Simulation summary

At the BEEF-vdW level, Pd₈Zn₂Sb (C2/m, no. 12) (remark: doubtful: it includes the strain energy of another functional's geometry) shows an energy of formation of -0.4 eV per atom.
At the GGA-PBEsol level, LaAlO (P4/nmm, no. 129) shows a volume of 22 Å³ per atom.
According to SCAN+rVV10, NaBaTiBiO₆ (F4̄3m, no. 216) (biaxially strained by +1% in the (001) plane, cell otherwise fixed) (remark: doubtful) has a mean electron mass of 0.34 electron masses.
At the r²SCAN level, HfZr3Ni2Ge2Si2 (Cm) (remark: doubtful: the average over energy may be far from the value at the Fermi level itself, and can even change the other way) shows a density of states within about 0.2 eV of the Fermi level of 0.543 states/eV per atom.
According to DFT-LDA, Fe₅Si (P3̄m1, no. 164) has a net moment of 1.4 μB per atom.
According to TASK, 3R-tungsten disulfide (R3m, no. 160) (under +1.5% shear between [11̄00] and [112̄0]) has a hole mass (harmonic mean over directions) of 0.683 m_e. As measured, WS2 (single layer, P63/mmc) has a hole mass of 0.4 m_e (monolayer, film, 110 K, ARPES).
According to HSE06+D3, C10H10F6ClN2P (C2/m) (+3% shear strain between [100] and [010]) has a mean distance to the nearest neighbour of 1.251 Å, a shortest distance from P to its first shell of neighbours of 1.614 Å and a longest distance from P to its first shell of neighbours of 1.615 Å.
According to MEAM (force field), MnNi₅ (P6̄2m, no. 189) has a lowest optical phonon at the zone centre (negative if imaginary) of 146.6 cm⁻¹.
At the GGA-PBEsol level, ordered MgCu₂Si₀.₅Ge₀.₅S₃Se (Cm, no. 8) (under 5 GPa) shows a volume of 18 Å³ per atom.
At the PET-OMat-S (machine-learned potential) level, HfAgCuAl (F4̄3m, no. 216) shows a lowest optical phonon at the zone centre (negative if imaginary) of 118.0 cm⁻¹.
At the SevenNet-l3i5 (machine-learned potential) level, RbMg₄Bi₃ (P4/mmm, no. 123) shows a shear modulus (Hill average) of 5.41 GPa, a Young's modulus (Hill average) of 14.70 GPa, an elastic constant C11 of 28.80 GPa, an elastic constant C12 of 9.82 GPa, an elastic constant C13 of 13.51 GPa and an elastic constant C33 of 26.44 GPa.
At the rVV10 level, RuPtCuAl (F-43m) (remark: doubtful: the average over energy may be far from the value at the Fermi level itself, and can even change the other way) shows a density of states within about 0.2 eV of the Fermi level of 1.141 states/eV per atom.
At the TM level, BaPtGe2 (R-3m) shows a density of states within about 0.2 eV of the Fermi level of 0.376 states/eV per atom and a mean Fermi velocity of 5.926 10⁵ m/s.
According to rVV10, Mg8Te3Se5 (Cm) has a volume of 30 Å³ per atom.
According to vdW-DF, ScInTe2 (R-3m) has a volume of 34 Å³ per atom.
According to HSE, ZrSnS₄ (Imm2, no. 44) has a computed smallest direct gap of 1.739 eV.
According to LDA (VWN), YPb₂ (I4₁/amd, no. 141) has a computed band gap of 0.0 eV.
At the MACE-MPA-0 (machine-learned potential) level, HfZnGa₂ (P4/mmm, no. 123) shows an energy of formation of -0.4 eV per atom.
According to MACE-MPA-0+D3(BJ) (machine-learned potential), Ba₂LaTaO₆ (C2/m, no. 12) has a volume of 16 Å³ per atom.
According to r²SCAN+D3(BJ), ordered ScAl₀.₅In₀.₅Te₃ (Cm, no. 8) has a density of states within about 0.2 eV of the Fermi level of 0.073 states/eV per atom.
According to r²SCAN, Hg₂SnS₂Te (I4/mmm, no. 139) (under 3 GPa) has a volume of 24 Å³ per atom.
According to GGA-PBEsol, ZnSiPSb (Cc, no. 9) has a mean distance from the Sb site to its 4 nearest neighbours of 2.593 Å.
According to r²SCAN, Ta3Nb4Ir6 (R-3m) (on the lattice of Ta3Nb4Co6) has a mean distance to the nearest neighbour of 2.506 Å and a mean distance from the Ir site to its 12 nearest neighbours of 2.660 Å.
According to HSE, α-cristobalite SiO2 (P41212) has a computed band gap of 7.4 eV. When SiO2 (amorphous, fused silica) is measured, the band gap is 9.0 eV (298 K).